{"formula": "IrLiTe2", "sg": "P-3m1", "case": "+4.5% shear strain between [11-20] and [1-100]", "xc": "DFT (LDA)", "lowest zone-centre optic mode frequency (negative when imaginary) [cm-1]": 145.2}
{"formula": "Zn2BeS3", "sg": "P3m1", "case": "at 1 GPa", "xc": "DFT-r2SCAN", "lowest zone-centre optic mode frequency (negative when imaginary) [cm-1]": 67.39, "orientationally averaged electronic relative permittivity εr,∞": 5.267, "direction-averaged n(0)": 2.295, "ne − no": 0.022}
{"formula": "CuHfGeSi", "sg": "P4/nmm", "xc": "HSEsol", "lowest zone-centre optic mode frequency (negative when imaginary) [cm-1]": 104.5}
{"formula": "Ge7S5SeTe", "sg": "R3m", "xc": "MACE-MPA-0 (machine-learned potential)", "lowest zone-centre optic mode frequency (negative when imaginary) [cm-1]": 26.88}
{"formula": "ordered MgGe0.5Si0.5As2", "sg": "I-4", "xc": "DFT-r2SCAN", "lowest zone-centre optic mode frequency (negative when imaginary) [cm-1]": 81.30, "orientationally averaged electronic relative permittivity εr,∞": 9.356, "direction-averaged n(0)": 3.059}
{"formula": "YCoAl2", "sg": "Cmcm", "case": "+1% uniaxial strain along [100]", "xc": "DFT-HSE06", "lowest zone-centre optic mode frequency (negative when imaginary) [cm-1]": 114.6}
{"formula": "ReWTa4", "sg": "P4/mmm", "xc": "DFT-r2SCAN", "lowest zone-centre optic mode frequency (negative when imaginary) [cm-1]": 73.15}
{"formula": "Zn4Cd2S5Se", "sg": "R3m", "xc": "PET-OMAD-S (machine-learned potential)", "lowest zone-centre optic mode frequency (negative when imaginary) [cm-1]": 29.38}
{"formula": "PtTa2", "sg": "I4/mcm", "xc": "EAM (force field)", "lowest zone-centre optic mode frequency (negative when imaginary) [cm-1]": 51.55}
{"formula": "Nb2SrBa3O9", "sg": "P-3m1", "case": "-4.5% biaxial strain in the (10-10) plane, other dimensions held", "xc": "DFT-r2SCAN", "lowest zone-centre optic mode frequency (negative when imaginary) [cm-1]": -145.9}
{"formula": "HfBi2SrO6", "sg": "R3", "case": "at 6 GPa", "xc": "DFT-PBEsol", "lowest zone-centre optic mode frequency (negative when imaginary) [cm-1]": 93.93}
{"formula": "HfZr4", "sg": "Immm", "xc": "DFT-r2SCAN", "remark": "doubtful: the cells may differ in a second way, such as a distortion that only some of them made, so their differences needn't come from the stated change", "lowest zone-centre optic mode frequency (negative when imaginary) [cm-1]": 71.20}
{"formula": "Zn2Ge2P3Sb", "sg": "C2", "case": "-3.6% uniaxial strain along [010]", "xc": "DFT-PBEsol", "lowest zone-centre optic mode frequency (negative when imaginary) [cm-1]": 72.74}
{"formula": "Sn4S5", "sg": "I4/m", "case": "-1.2% biaxial strain in the (110) plane", "xc": "DFT-PBEsol", "lowest zone-centre optic mode frequency (negative when imaginary) [cm-1]": 72.62}
{"formula": "AlCuScLi", "sg": "F-43m", "xc": "MACE-MPA-0 (machine-learned potential)", "lowest zone-centre optic mode frequency (negative when imaginary) [cm-1]": 167.3}
{"formula": "ScRu2GeP", "sg": "I4mm", "case": "on the lattice of LaRu2GeP", "xc": "DFT-PBEsol", "lowest zone-centre optic mode frequency (negative when imaginary) [cm-1]": 74.36}
{"formula": "VSe", "sg": "P63/mmc", "case": "-2% uniaxial strain along [0001]", "xc": "DFT-r2SCAN", "remark": "not the ground state", "lowest zone-centre optic mode frequency (negative when imaginary) [cm-1]": 151.8}
{"formula": "AuScBa2O6", "sg": "Fm-3m", "xc": "DFT-r2SCAN", "lowest zone-centre optic mode frequency (negative when imaginary) [cm-1]": 120.6, "orientationally averaged electronic relative permittivity εr,∞": 5.913, "direction-averaged n(0)": 2.432, "ne − no": 0.000}
{"formula": "GeSbSe3", "sg": "R-3", "xc": "r2SCAN+D3(BJ)", "lowest zone-centre optic mode frequency (negative when imaginary) [cm-1]": 32.66}
{"formula": "ordered Cd0.75Hg0.25SnS", "sg": "Cm", "xc": "DFT-PBEsol", "lowest zone-centre optic mode frequency (negative when imaginary) [cm-1]": 26.22}
{"formula": "zircon-type VYO4", "case": "+0.5% uniaxial strain along [001]", "experiment": "VYO4 (I41/amd): thermal conductivity = 9.5 W/(m K) (single crystal, along c, undoped, approximate literature average); unstrained VYO4 (I41/amd): thermal conductivity = 8.9 W/(m K) (in the basal plane, 295 K, quasi-one-dimensional flash method)", "xc": "DFT-PBEsol", "lowest zone-centre optic mode frequency (negative when imaginary) [cm-1]": 89.15, "mean κ_lat (T = 300 K) [W/m·K]": 7.686, "lattice contribution to the thermal conductivity normal to the c axis at 300 K [W/m·K]": 6.751, "c-axis component of the lattice thermal conductivity tensor at 300 K [W/m·K]": 9.558, "average κL at 300 K (isotopically pure) [W/m·K]": 7.694}
{"formula": "CaSr5As4", "sg": "P-3m1", "xc": "DFT-PBEsol", "lowest zone-centre optic mode frequency (negative when imaginary) [cm-1]": 50.96}
{"formula": "Ga4NAs2Sb", "sg": "I-42m", "xc": "PET-OMat-S (machine-learned potential)", "lowest zone-centre optic mode frequency (negative when imaginary) [cm-1]": 80.00, "mean κ_lat (T = 300 K) [W/m·K]": 16.76, "lattice contribution to the thermal conductivity normal to the c axis at 300 K [W/m·K]": 17.41, "c-axis component of the lattice thermal conductivity tensor at 300 K [W/m·K]": 15.46, "average κL at 300 K (isotopically pure) [W/m·K]": 17.09}
{"formula": "ordered Sn0.5Ge0.5S2", "sg": "I-4", "case": "+1.5% biaxial strain in the (100) plane", "xc": "DFT-r2SCAN", "lowest zone-centre optic mode frequency (negative when imaginary) [cm-1]": 82.10}
{"formula": "Ac2SeSBr2", "sg": "P-4m2", "case": "+0.5% biaxial strain in the (001) plane", "xc": "r2SCAN+D3(BJ)", "lowest zone-centre optic mode frequency (negative when imaginary) [cm-1]": 56.19, "orientationally averaged electronic relative permittivity εr,∞": 4.622, "direction-averaged n(0)": 2.150, "ne − no": -0.102}
{"formula": "Al3Ta4", "sg": "P6/mmm", "xc": "PET-MAD-S 1.6 (machine-learned potential)", "lowest zone-centre optic mode frequency (negative when imaginary) [cm-1]": 90.79}
{"formula": "In4BAs5", "sg": "R3m", "case": "on the lattice of In4BSb5", "xc": "DFT-PBEsol", "lowest zone-centre optic mode frequency (negative when imaginary) [cm-1]": -63.15}
{"formula": "ZnBaGe", "sg": "P63/mmc", "xc": "DFT-HSE06", "lowest zone-centre optic mode frequency (negative when imaginary) [cm-1]": 65.26}
{"formula": "CGe3Si8", "sg": "P3m1", "xc": "DFT-PBEsol", "lowest zone-centre optic mode frequency (negative when imaginary) [cm-1]": 56.53}
{"formula": "Y4O4I3Br", "sg": "Cm", "xc": "r2SCAN+D3(BJ)", "lowest zone-centre optic mode frequency (negative when imaginary) [cm-1]": 14.27}
{"formula": "ordered CaAl0.5Ga0.5SbO5", "sg": "C2", "xc": "DFT-r2SCAN", "lowest zone-centre optic mode frequency (negative when imaginary) [cm-1]": 59.60, "orientationally averaged electronic relative permittivity εr,∞": 3.361, "direction-averaged n(0)": 1.833}
{"formula": "CoLa3Sb", "sg": "Pm-3m", "xc": "DFT-r2SCAN", "lowest zone-centre optic mode frequency (negative when imaginary) [cm-1]": 56.33}